Simulation summary

According to PBE+U, SrZrV2O8 in C2/m has an E_form of -3.02 eV/atom.

When GaP (F-43m) is measured, the electron mass is 0.25 m_e (n-type, cyclotron mass, B along [100], pulsed-field cyclotron resonance). At the revPBE level, zinc-blende gallium(III) phosphide shows an electron effective mass of 0.10 m_0.

According to LAK, a two-dimensional crystal of Zr2Se3S (remark: doubtful: it includes the strain energy of another functional's geometry) has an E_form of -1.54 eV/atom.

At the DFT-LDA level, MoVSe4 in P-6m2 shows a max. atomic spin moment ms of 0.614 μ_B.

According to DFT (PBEsol), GeSi3O8 in C2/m (-0.5% biaxial strain in the (100) plane) has a calculated min. direct gap of 3.947 eV.

At the PET-OMat-S+D3(BJ) (machine-learned potential) level, BaSrHf2O6 in P4/mmm shows an average volume per atom of 14.3 Å^3/atom.

At the rev-vdW-DF2 level, Ge2BiAsTe5 in P3m1 shows a density ρ of 6.731 g/cm³, a mean NN distance of 2.973 Å, an a of 4.240 Å, a length of lattice vector c of 16.91 Å and an avg. NN distance at the Bi site (6 neighbors) of 3.155 Å.

According to PBE+D3(BJ), ScSbSe2Te in R3m (uniaxial [1-100] strain of +0.75%) has a calculated Eg of 0.53 eV.

At the DFT (PBE) level, a two-dimensional crystal of Bi3P4 (lattice parameters set to Bi3Se4 values) shows an electron work function of 5.62 eV.

At the r2SCAN meta-GGA level, Mg3Zn2Cd3Te8 in Pm shows a directionally averaged hole effective mass (harmonic mean) of 0.350 m_0.

According to DFT (PBEsol), α-beryllia (shear strain of +3.38% between the [0001] and [11-20] directions) has a strain energy Es of 3.360 meV/atom and a shear component of the stress tensor of 4.619 GPa.

According to CHGNet 0.3.0 (machine-learned potential), rhombohedral BaTiO3 in R3m has an energy relative to the Amm2 phase of 1.50 meV/atom.

At the mBJ level, SnSi4C5 in Imm2 (-0.5% biaxial strain parallel to (001)) shows a directionally averaged hole effective mass (harmonic mean) of 0.633 m_0.

At the HSE03 level, K2TaSbO6 in P4/mmm shows a calculated Eg of 1.58 eV.

At the DFT (PBE) level, PdNiSi4 in R-3m (remark: without LO-TO splitting) shows a highest-frequency Γ mode without LO–TO splitting of 335 1/cm.

According to EAM (force field), hexagonal close-packed metallic lead has a min. optical phonon freq. at Γ (imag. as negative) of 27.55 1/cm.

At the PBE+D3(BJ) level, defect chalcopyrite mercury thiogallate in I-4 (uniaxial [001] strain of +1%) shows an electron effective mass of 0.20 m_0.

According to DFT-LDA, Pb2Sc2Se5 in P-3m1 (remark: doubtful: the gap is so narrow that the bands may be inverted) has an electron effective mass of 1.02 m_0.

In the lab, InN (P63mc) shows a volume of 15.39 Å³/atom (diffraction). At the PET-OMat-S (machine-learned potential) level, InN (indium(III) nitride) in F-43m shows an average volume per atom of 16.1 Å^3/atom.

According to DFT (PBE), RuCo3Si4 in R3 (ε_biax = +1.5% in the (0001) plane, all other strains zero) has a mean NN distance of 2.334 Å, a minimum first-shell coordination distance d_min of Ru of 2.381 Å and a distance from ruthenium to the furthest atom in its first coordination sphere of 2.842 Å.

At the DFT (PBE) level, InGa4AlP6 in R3 shows an electron effective mass of 0.15 m_0.

Experimentally, NiSi3P4 (I-42m) at ambient pressure has a volume of 17.22 Å³/atom (diffraction). At the MACE-MPA-0 (machine-learned potential) level, NiSi3P4 in I-42m (pressurized to 6 GPa) shows an average volume per atom of 16.5 Å^3/atom.

According to DFT (PBEsol), Hf2N2Te in P-3m1 has a density of states N(E) averaged over approximately EF ± 0.2 eV of 0.123 states/eV per atom, a Voigt–Reuss–Hill shear modulus of 77.18 GPa, a VRH-averaged elastic modulus E of 198.3 GPa, an elastic stiffness c11 of 266.4 GPa, an elastic stiffness c12 of 139.5 GPa and an elastic stiffness c13 of 84.16 GPa.

At the DFT (PBEsol) level, ZrHfSiO6 in P2 (pressurized to 1.5 GPa) shows a calculated Eg of 4.73 eV.